Computed values

PtCs2Cl6 in Fm-3m, -1.5% [001] uniaxial strain by PBE (remark: without LO-TO splitting) -> highest phonon wavenumber at q = 0 (without LO–TO splitting) 317 cm^-1 [observed: unstrained PtCs2Cl6 (Fm-3m): highest zone-centre phonon = 335 cm⁻¹ (powder, Raman)]
Sr2GaNbO6 in P4/mmm by PBEsol (remark: doubtful) -> hole effective mass m_h* harmonically averaged over directions 1.216 m_e
AlHf3C in Pm-3m by PBEsol -> Poisson's ratio (Voigt–Reuss–Hill average) 0.280, longitudinal sound velocity v_l (polycrystalline) 4.952 km s⁻¹, transverse sound velocity v_t of the polycrystalline aggregate 2.737 km s⁻¹, Debye characteristic temperature from elastic data 350.4 K
MnCdSe2 in Pm by PET-OMat-S (machine-learned potential) -> E_f -0.5 eV per atom